## CsLa2CAs (space group P4mm), at the lattice parameters of CsY2CAs
GGA-PBE results
theoretical bandgap: 0.00 eV

## In6P5As (space group C222), -2.4% biaxial strain in the (001) plane, other dimensions held
HSE06@PBE results
theoretical bandgap: 1.12 eV

## HgInGaTe4 (space group I-4), +1.5% equibiaxial strain in (001)
HSE06@PBE results
theoretical bandgap: 1.16 eV

## MgZn2O3 (space group C2)
PBE0@PBE results
theoretical bandgap: 3.97 eV
experiment: MgZn2O3 (alloy, P63mc): band gap 3.99 eV (film, optical transmission)

## ordered Mg0.25Hg0.375Zn0.375S (space group P3m1), -2% equibiaxial strain in (0001)
GLLB-SC results
theoretical bandgap: 1.13 eV

## beta-gallium nitride
GGA-PBEsol results
theoretical bandgap: 1.70 eV
experiment: band gap 3.3 eV (zincblende, low temperature)

## Sn3SSe2 (space group I4/mmm), on the lattice of Ge3SSe2
GGA-PBEsol results
theoretical bandgap: 0.00 eV

## rutile titanium dioxide (space group P42/mnm), (001) biaxial strain, ε_∥ = +1%, ε_⊥ = 0
GW (G₀W₀@PBE) results
theoretical bandgap: 3.14 eV
experiment: unstrained TiO2 (rutile, P42/mnm): band gap 3.0 eV

## Ga3AlO6 (space group Cm), at 4 GPa
GGA-PBEsol results
theoretical bandgap: 2.59 eV
experiment: Al0.5Ga1.5O3 (alloy, monoclinic beta, C2/m): band gap 5.15 eV (film, XPS energy loss onset)

## tetragonal PbTiO3 (space group P4mm), +3% uniaxial strain along [110]
GGA-PBEsol results
theoretical bandgap: 1.60 eV

## BiSb3Se6 (space group R3m)
r2SCAN+D3(BJ) results
theoretical bandgap: 0.26 eV

## ZrS2 (space group P-3m1)
r2SCAN+rVV10 results
theoretical bandgap: 1.17 eV
experiment: band gap 1.68 eV (n-type)

## ordered Rb2Zn0.5Hg0.5Cl4 (space group Pm), at the lattice parameters of Cs4ZnHgCl8
DFT-LDA results
theoretical bandgap: 2.93 eV

## GeHfO4 (space group Cmmm)
HSE results
theoretical bandgap: 3.16 eV

## Ga2AlPAs2 (space group I-4m2), (001) biaxial strain, ε_∥ = +3%, ε_⊥ = 0
r²SCAN results
theoretical bandgap: 1.25 eV

## ordered Ge0.25Sn0.75S (space group Cm), at 2 GPa
HSE06@PBE results
theoretical bandgap: 0.45 eV
experiment: Ge0.25Sn0.75S (Pnma): band gap 1.27 eV (nanostructure, diffuse reflectance)

## ordered W0.5Mo0.5Se1.75Te0.25 (space group Cm), +0.75% equibiaxial strain in (100)
optB88-vdW results
theoretical bandgap: 0.77 eV

## Ge2SSe, sheet, +2% biaxial strain in its plane
optB88-vdW results
theoretical bandgap: 1.64 eV

## ordered Ge1.5Si1.5N4 (space group R3), -1.5% [0001] uniaxial strain
GGA-PBEsol results
theoretical bandgap: 3.05 eV

## Zr2Ag (space group I4/mmm), at 4.5 GPa
GGA-PBEsol results
theoretical bandgap: 0.00 eV

## ordered CdS0.5Se0.5 (space group P3m1), +1% [0001] uniaxial strain
revTPSS results
theoretical bandgap: 0.88 eV

## H4CoO2BrCl (space group Cm)
HSE results
theoretical bandgap: 4.14 eV

## Li7SbO6 (space group R3)
RPBE results
theoretical bandgap: 3.91 eV

## ordered AlP0.25As0.75 (space group Pmm2), +2% equibiaxial strain in (001)
HSE06@PBE results
theoretical bandgap: 1.88 eV

## ordered GeSe0.5Te0.5 (space group Cm), 50% unlike-species pairs, Cm ordering
HSE06@PBE results
theoretical bandgap: 0.80 eV

## SrRuO3 (space group Imma)
AM05 results
theoretical bandgap: 0.00 eV
experiment: SrRuO3 (Pnma): band gap 0 eV (a metal, no gap)

## MnHg2S3 (space group I-4m2), +1% equibiaxial strain in (100)
GGA-PBE results
theoretical bandgap: 0.35 eV

## 4H-silicon carbide, (0001) biaxial strain, ε_∥ = -3.6%, ε_⊥ = 0
HSE06@PBE results
theoretical bandgap: 2.92 eV
experiment: unstrained SiC (4H, P63mc): band gap 3.26 eV (300 K)

## ordered Ba0.5Ca0.5Al4 (space group Cmmm), at the lattice parameters of BaSrAl8
HSE results
theoretical bandgap: 0.00 eV

## KF (potassium fluoride) (space group Fm-3m)
DFT-LDA results
theoretical bandgap: 6.39 eV
experiment: band gap 10.8 eV

## HfZr4CN4 (space group Imm2), under +2.25% shear between [100] and [001]
MS2 results
theoretical bandgap: 0.00 eV

## TiWCo4 (space group F-43m)
LDA (VWN) results
theoretical bandgap: 0.00 eV